crystal & symmetry & case & method & remark & result & observed \\
\hline
ScSbSeTe$_{2}$ & - & sheet, under an in-plane biaxial strain of +1.2% & DFT-PBEsol & - & mean nearest-neighbour distance 2.875 Å; vertical distance between the top and bottom atoms 6.740 Å; shortest bond length from Se to its first coordination sphere 2.860 Å; largest Se–ligand distance in the first coordination shell 3.028 Å & - \\
rock-salt RbCl & Fm-3m & at 1.5 GPa & DFT-PBE & - & atomic volume 34 A^3/atom & RbCl (Fm-3m) at ambient pressure: volume 35.63 Å³/atom (diffraction) \\
Y$_{3}$SiN$_{4}$Br & P$\bar{4}$3m & - & PET-MAD-S 1.6 (machine-learned potential) & - & atomic volume 16 A^3/atom & - \\
strontium yttrium cobalt oxide SrY$_{2}$CoO$_{5}$ & Immm & -1.2% isotropic strain within the (001) plane & PET-OMat-S (machine-learned potential) & - & atomic volume 13 A^3/atom & - \\
ScInSi2O7 & C2 & -1% biaxial strain in the (001) plane & DFT-PBEsol & - & computed minimum direct energy gap 3.662 eV & - \\
mercury sulfide (HgS) & P6$_{3}$/mmc & - & DFT-PBE & - & mean density of states in a window of roughly ±0.2 eV centred on E$_{F}$ 0.220 states/eV per atom; average band velocity magnitude at E$_{F}$ 4.169 10⁵ m/s & - \\
sodium antimonate (NaSbO$_{3}$) & Cmcm & - & DFT (LDA) & doubtful: it includes the strain energy of another functional's geometry & energy relative to the Pnma phase 14.40 meV per atom & - \\
Ge$_{8}$SSe$_{7}$ & Pm & +3.6% [010]/[100] shear strain & PBE0@PBE & - & computed electronic band gap 1.7 eV & - \\
GeSiO$_{4}$ & I$\bar{4}$ & -1.5% isotropic strain within the (110) plane & HSE06@PBE & - & computed minimum direct energy gap 6.495 eV & - \\
γ-magnesium hydride & Pbcn & +2% biaxial strain in (001), no Poisson relaxation & DFT-PBEsol & doubtful & conduction-band effective mass 0.42 m_e & - \\
cadmium zinc sulfide Cd$_{3}$ZnS$_{4}$ & P$\bar{4}$3m & 3 GPa & DFT (LDA) & without LO-TO splitting & top zone-centre optical mode 327 cm⁻¹ & - \\
titanium dioxide (TiO$_{2}$) & Fd$\bar{3}$m & +2.4% biaxial strain in (001), no Poisson relaxation & LAK & doubtful & m$_{h}$* (harmonic average over directions) 1.394 m_e & unstrained TiO2 (anatase, I41/amd): hole mass 0.8 m_e (298 K) \\